As measured, ZnTe (P63mc) has a band gap of 2.3 eV (nanostructure, micro-photoluminescence of single nanowires at room temperature). We ran HSE12s on wurtzite ZnTe (-2% uniaxial strain along [11-20]) and found that its calculated energy band gap is 2.26 eV.

We ran SCAN+rVV10 on Sn (#63) (+3% biaxial strain in the (001) plane) and found that its density of states within about 0.4 eV of the Fermi energy is 0.170 states/eV per atom.

We ran HSE12s on AlW2Nb (#123) (P4/mmm order with 67% unlike pairs) and found that its calculated energy band gap is 0.00 eV.

When RuO2 (C2/m) (+0.5% biaxial strain in the (001) plane) is calculated with GFN1-xTB (tight binding), the strain energy per atom is 0.396 meV per atom and the average in-plane stress (tensile positive) is 0.981 GPa.

When RaPbCl6 (R-3) is calculated with DFT-r2SCAN (remark: doubtful), the orientationally averaged effective hole mass (harmonic average) is 2.110 m_0.

We ran OFR2 on Ir3UB2 (#191) and found that its total magnetic moment per atom is 0.33 μB per atom.

As measured, CoB (Pnma) has a band gap of 0 eV (a metal, no gap). When CoB (#141) is calculated with mBEEF, the calculated energy band gap is 0.00 eV.

When Y2Cu2Se (P-6m2) is calculated with DFT-PBEsol, the E_f is -0.85 eV/atom.

We ran HSEsol on M'-TaLuO4 (#13) (-1% biaxial strain in the (100) plane) and found that its calculated smallest valence-to-conduction band gap at the same k-point is 5.881 eV.

We ran G0W0+BSE on SnLa2SrO6 (#148) (on the lattice of CaLa2SnO6) (remark: doubtful) and found that its binding energy E_b of the lowest-energy direct exciton is 0.793 eV, its E_X (lowest bright state) is 6.077 eV and its BSE refractive index at 589 nm is 2.046.

When AsSe (#14) (at 4 GPa) is calculated with r²SCAN+D3(BJ), the conduction-band effective mass is 0.49 m_0.

We ran EAM (force field) on Ni7Mo (#187) and found that its bulk elastic modulus is 151 GPa.

Experiment gives Cs2NaYbCl6 (Fm-3m) an optical gap of 4.12 eV (nanostructure, UV-vis absorption). When Cs2NaYbCl6 (Fm-3m) (-1.2% biaxial strain in the (001) plane) is calculated with DFT-HSE06 (remark: 4f levels left out), the calculated energy band gap is 6.84 eV.

We ran r²SCAN+D3(BJ) on C6H16ClIN2Zn (#15) (at 1 GPa) (remark: without LO-TO splitting) and found that its highest phonon wavenumber at q = 0 (without LO–TO splitting) is 3167 1/cm.

We ran vdW-DF-cx on Cu3IrSc4 (#123) and found that its calculated energy band gap is 0.00 eV.

We ran DFT-PBEsol on IrVSi (#189) and found that its volume per atom is 13.6 Å³/atom.